DFT results

Formula & Space group & System & Method & Result & observed \\
\hline
tetragonal Al2 Au1 Cu5 & I4/mmm & - & r2SCAN & phonon contribution to the basal-plane electrical resistivity at 300 K 5.199 μΩ-cm; phonon-limited electrical resistivity ρ_c at 300 K 6.224 μΩ-cm; electron-phonon coupling strength λ 0.331; mean free path of electrons at 300 K 14.72 nm & - \\
hexagonal Rh3 Sc1 & P6_3/mmc & - & r2SCAN & phonon contribution to the basal-plane electrical resistivity at 300 K 13.63 μΩ-cm; phonon-limited electrical resistivity ρ_c at 300 K 13.70 μΩ-cm; electron-phonon coupling strength λ 0.326; mean free path of electrons at 300 K 8.730 nm & - \\
tetragonal B2 Ba1 Co2 & I4/mmm & - & r2SCAN & phonon contribution to the basal-plane electrical resistivity at 300 K 20.21 μΩ-cm; phonon-limited electrical resistivity ρ_c at 300 K 37.86 μΩ-cm; electron-phonon coupling strength λ 0.229; mean free path of electrons at 300 K 9.999 nm & - \\
tetragonal Ag2 Au1 Zn1 & I4/mmm & lattice fixed to that of AuCu2Zn & r2SCAN & phonon contribution to the basal-plane electrical resistivity at 300 K 2.582 μΩ-cm; phonon-limited electrical resistivity ρ_c at 300 K 2.677 μΩ-cm; electron-phonon coupling strength λ 0.195; mean free path of electrons at 300 K 31.51 nm & - \\
rhombohedral La2 Pt1 Se1 & R-3m & - & r2SCAN & phonon contribution to the basal-plane electrical resistivity at 300 K 48.93 μΩ-cm; phonon-limited electrical resistivity ρ_c at 300 K 132.2 μΩ-cm; electron-phonon coupling strength λ 0.274; mean free path of electrons at 300 K 6.301 nm & - \\
Sr2NiCu & R3m & on the lattice of Sr2AuCu & PBEsol & phonon contribution to the basal-plane electrical resistivity at 300 K 16.13 μΩ-cm; phonon-limited electrical resistivity ρ_c at 300 K 17.65 μΩ-cm; electron-phonon coupling strength λ 0.189; mean free path of electrons at 300 K 12.40 nm & - \\
hexagonal Hf1 N6 Ta5 & P-6m2 & lattice fixed to that of HfZr5N6 & PBEsol & phonon contribution to the basal-plane electrical resistivity at 300 K 53.53 μΩ-cm; phonon-limited electrical resistivity ρ_c at 300 K 79.85 μΩ-cm; electron-phonon coupling strength λ 0.561; mean free path of electrons at 300 K 3.981 nm & - \\
cubic potassium (K) & Im-3m & (001) plane strained biaxially by +1% & r2SCAN & phonon contribution to the basal-plane electrical resistivity at 300 K 3.687 μΩ-cm; phonon-limited electrical resistivity ρ_c at 300 K 3.632 μΩ-cm; electron-phonon coupling strength λ 0.111; mean free path of electrons at 300 K 62.86 nm & unstrained K (Im-3m): resistivity 7.14 μΩ cm (printed as conductivity), resistivity 6.29 μΩ cm (273 K, printed as conductivity), electron–phonon coupling constant 0.13 (recommended thermodynamic lambda) \\
tetragonal Au4 Cu1 & I4/mmm & - & r2SCAN & phonon contribution to the basal-plane electrical resistivity at 300 K 3.105 μΩ-cm; phonon-limited electrical resistivity ρ_c at 300 K 3.656 μΩ-cm; electron-phonon coupling strength λ 0.219; mean free path of electrons at 300 K 27.73 nm & - \\
tetragonal Mg2 Rh4 Si1 Zn1 & P4/mmm & - & r2SCAN & phonon contribution to the basal-plane electrical resistivity at 300 K 4.705 μΩ-cm; phonon-limited electrical resistivity ρ_c at 300 K 4.732 μΩ-cm; electron-phonon coupling strength λ 0.139; mean free path of electrons at 300 K 25.59 nm & - \\
tetragonal Ag2 Mg3 Zn1 & P4/mmm & - & r2SCAN & phonon contribution to the basal-plane electrical resistivity at 300 K 5.766 μΩ-cm; phonon-limited electrical resistivity ρ_c at 300 K 6.593 μΩ-cm; electron-phonon coupling strength λ 0.318; mean free path of electrons at 300 K 18.73 nm & - \\
tetragonal Ag1 Si3 Sr1 & I4mm & - & PBEsol & phonon contribution to the basal-plane electrical resistivity at 300 K 14.40 μΩ-cm; phonon-limited electrical resistivity ρ_c at 300 K 68.10 μΩ-cm; electron-phonon coupling strength λ 0.452; mean free path of electrons at 300 K 9.627 nm & - \\
hexagonal Hf1 N6 Ta2 Ti3 & P-6m2 & - & r2SCAN & phonon contribution to the basal-plane electrical resistivity at 300 K 100.6 μΩ-cm; electron-phonon coupling strength λ 0.644; mean free path of electrons at 300 K 3.211 nm & - \\
PdCd2 & I4/mcm & - & PBEsol & phonon contribution to the basal-plane electrical resistivity at 300 K 8.749 μΩ-cm; phonon-limited electrical resistivity ρ_c at 300 K 20.98 μΩ-cm; electron-phonon coupling strength λ 0.303; mean free path of electrons at 300 K 14.65 nm & - \\
hexagonal As1 In1 N2 Ti4 & P-6m2 & - & r2SCAN & phonon contribution to the basal-plane electrical resistivity at 300 K 42.87 μΩ-cm; phonon-limited electrical resistivity ρ_c at 300 K 49.83 μΩ-cm; electron-phonon coupling strength λ 0.332; mean free path of electrons at 300 K 5.651 nm & - \\
Hf2CS MAX phase & P6_3/mmc & - & PBEsol & phonon contribution to the basal-plane electrical resistivity at 300 K 10.25 μΩ-cm; phonon-limited electrical resistivity ρ_c at 300 K 17.86 μΩ-cm; electron-phonon coupling strength λ 0.136; mean free path of electrons at 300 K 25.11 nm & - \\
rhombohedral La1 Sc1 Se2 & R-3m & - & PBEsol & phonon contribution to the basal-plane electrical resistivity at 300 K 25.28 μΩ-cm; phonon-limited electrical resistivity ρ_c at 300 K 22.35 μΩ-cm; electron-phonon coupling strength λ 0.441; mean free path of electrons at 300 K 5.627 nm & - \\
Ta2Pd & I4/mcm & - & r2SCAN & phonon contribution to the basal-plane electrical resistivity at 300 K 93.73 μΩ-cm; phonon-limited electrical resistivity ρ_c at 300 K 43.49 μΩ-cm; electron-phonon coupling strength λ 0.782; mean free path of electrons at 300 K 2.152 nm & - \\
Be & P63/mmc & - & r2SCAN & phonon contribution to the basal-plane electrical resistivity at 300 K 3.059 μΩ-cm; phonon-limited electrical resistivity ρ_c at 300 K 4.008 μΩ-cm; electron-phonon coupling strength λ 0.177; mean free path of electrons at 300 K 63.11 nm & resistivity 3.21 μΩ cm (in the basal plane, 293 K, critical evaluation of published data), resistivity 3.67 μΩ cm (single crystal, along c, 273 K, 99.99 wt% pure), electron–phonon coupling constant 0.23 (by McMillan's formula, from Tc and Debye temperature, mu* = 0.1) \\
hexagonal Ga1 O1 Sc3 & P6_3/mmc & - & r2SCAN & phonon contribution to the basal-plane electrical resistivity at 300 K 240.3 μΩ-cm; phonon-limited electrical resistivity ρ_c at 300 K 60.29 μΩ-cm; electron-phonon coupling strength λ 0.471; mean free path of electrons at 300 K 1.764 nm & - \\
tetragonal C3 Nb4 & I4/mmm & lattice fixed to that of W4C3 & r2SCAN & phonon contribution to the basal-plane electrical resistivity at 300 K 26.13 μΩ-cm; phonon-limited electrical resistivity ρ_c at 300 K 62.24 μΩ-cm; electron-phonon coupling strength λ 0.602; mean free path of electrons at 300 K 5.228 nm & - \\
tetragonal Au2 Sn2 Sr1 & I4/mmm & - & r2SCAN & phonon contribution to the basal-plane electrical resistivity at 300 K 16.32 μΩ-cm; phonon-limited electrical resistivity ρ_c at 300 K 33.47 μΩ-cm; electron-phonon coupling strength λ 0.656; mean free path of electrons at 300 K 6.816 nm & - \\
ScTaAg & P4/nmm & - & r2SCAN & phonon contribution to the basal-plane electrical resistivity at 300 K 22.30 μΩ-cm; phonon-limited electrical resistivity ρ_c at 300 K 21.60 μΩ-cm; electron-phonon coupling strength λ 0.225; mean free path of electrons at 300 K 9.998 nm & - \\
hexagonal Cu1 Ru5 & P-62m & lattice fixed to that of Ru5Pt & PBEsol & phonon contribution to the basal-plane electrical resistivity at 300 K 33.40 μΩ-cm; phonon-limited electrical resistivity ρ_c at 300 K 25.91 μΩ-cm; electron-phonon coupling strength λ 0.452; mean free path of electrons at 300 K 3.883 nm & - \\